First-principles data

The (0001) surface of Cs3Bi2Cl6F3 (P-3m1) was studied in r2SCAN meta-GGA, where its ionization energy equals 6.49 eV.
As measured, BaMgGe (P4/nmm) has a density of 4.54 g/cm³ (anti-PbFCl type, directly measured density). tetragonal BaMgGe (P4/nmm) was studied in r2SCAN+rVV10, where its density equals 4.58 g/cm³, its cohesive energy equals 3.36 eV/atom and its states at Fermi level equals 0.079 per eV per atom.
A (111)-oriented surface of pyrochlore Lu2Zr2O7 (Fd-3m) was studied in r2SCAN meta-GGA (remark: perhaps lowered by a distortion), where its surface energy equals 1.32 J/m2.
Within r2SCAN+rVV10, a (201)-oriented surface of tetragonal Sr3CdO (P4/mmm) is found to have a work function of 2.77 eV.
In the lab, Ba3Zn3(TeO6)(PO4)2 (P321) shows a volume of 14.28 Å³/atom (293 K, diffraction). Within HSE06 hybrid DFT, langasite-type Ba3Zn3(TeO6)(PO4)2 is found to have a volume of 14.5 Å³/atom.
Within the study of a defect (r2SCAN, against HSE06's band edges), a Ge_Ga center in orthorhombic InGa2N3 (Cmc21) is found to have a defect's formation energy in mid-gap, under the growth that favours it of -1.08 eV.
A (100)-oriented surface of orthorhombic Ca3AlAs3 (Pnma) was studied in r2SCAN meta-GGA (remark: on (100), C next to Ca, H to As and Ca), where its energy of CH4's fragments side by side in r2SCAN equals 1.32 eV.
Within r2SCAN meta-GGA, the (100) surface of W2Al3Ge (P1) is found to have a surface energy of 1.94 J/m2.
Within r2SCAN meta-GGA, hexagonal La12Ni23Rh36Bi (P-6m2) is found to have a bulk modulus of 172 GPa.
Ti2CF2 (P-3m1) was studied in r2SCAN meta-GGA, where its formation energy equals -2.41 eV/atom.
Within r2SCAN meta-GGA, Co6H (P-3m1) is found to have a shear modulus of 106 GPa and a Young's modulus of 271 GPa.
Nd3AlSe6 (Cmc21) was studied in HSE06 hybrid DFT (remark: 4f levels left out), where its theoretical least direct gap equals 2.55 eV.
Experiment gives NaV2O4 (C2/c) a volume of 11.58 Å³/atom (293 K, diffraction). NaV2O4 (Pnma) was studied in r2SCAN+U, where its volume equals 10.1 Å³/atom.
Within HSE06 hybrid DFT, monoclinic Sm3SbO3 (C2/m) (remark: 4f levels left out) is found to have a theoretical least direct gap of 1.46 eV.
MnIr7N16 (P1) was studied in r2SCAN meta-GGA, where its volume equals 9.1 Å³/atom.
tetragonal Hg2Cd3SeS4 (I-4m2) was studied in a search for surface states (r2SCAN), where its theoretical reach of empty surface states into the gap equals 0.00 eV, its theoretical reach of filled surface states into the gap equals 0.00 eV and its theoretical part of the gap that surface states fill equals 0.00 eV.
Within r2SCAN meta-GGA, hexagonal Cu6ZnSi (P-6m2) is found to have a volume of 11.7 Å³/atom.
Within r2SCAN+rVV10, hexagonal BaCu (P63/mmc) is found to have an exfoliation energy of 38.8 meV/Å² and an exfoliation energy without the dispersion term of 31.1 meV/Å².
Within PBE0, trigonal Sr3PrMg8(PO4)8 (P3) is found to have a volume of 13.9 Å³/atom.
Sc3Zr2In3 (P63/mcm) was studied in r2SCAN meta-GGA, where its bulk modulus equals 79 GPa.
An As_Si center in tetragonal SiS2 was studied in the study of a defect (r2SCAN, against HSE06's band edges), where its defect's formation energy in mid-gap, under the growth that favours it equals 1.18 eV.
orthorhombic ordered Cd0.75Zn0.25O (Pmn21) was studied in r2SCAN meta-GGA, where its shear modulus equals 21 GPa and its Young's modulus equals 59 GPa.
rhombohedral BaLaMgRuO6 (R3) was studied in r2SCAN meta-GGA, where its volume equals 12.7 Å³/atom.
Within r2SCAN meta-GGA, Sc2BiSe (P-6m2) is found to have a formation energy of -1.28 eV/atom.
A (110)-oriented surface of tetragonal MnSn2O6 (P42/mnm) was studied in HSE06, as a correction to r2SCAN+U+rVV10, where its ionisation energy by HSE06 equals 8.77 eV and its electron affinity by HSE06 at the most stable face equals 6.26 eV.
cubic Ti3Zn3O (Fd-3m) was studied in r2SCAN meta-GGA, where its bulk modulus equals 148 GPa.
Within r2SCAN+rVV10, rhombohedral Ba2Ni2Si (R-3m) (remark: the magnetic order is undecided) is found to have a net magnetic moment of 0.19 μB/atom.
Within r2SCAN meta-GGA, a (170)-oriented surface of orthorhombic HfZrCuSi4 (Cmcm) is found to have a surface energy of 1.72 J/m2.
Within r2SCAN+U, monoclinic Mn5V4O12 (C2/c) is found to have a volume of 11.1 Å³/atom.
Within r2SCAN+U, MgIn11W12O48 (Amm2) is found to have a formation energy of -2.11 eV/atom.
Within DFT (PBEsol), the (01-12) surface of LiNbO3-type ZnSnO3 (R3c) (remark: may be polar) is found to have a surface energy of 1.42 J/m2.
orthorhombic Sr2Si was studied in the study of doping limits (r2SCAN, against HSE06's band edges), where its n-type doping limit below the conduction-band bottom equals -0.702 eV and its p-type doping limit above the valence-band top equals -0.03 eV.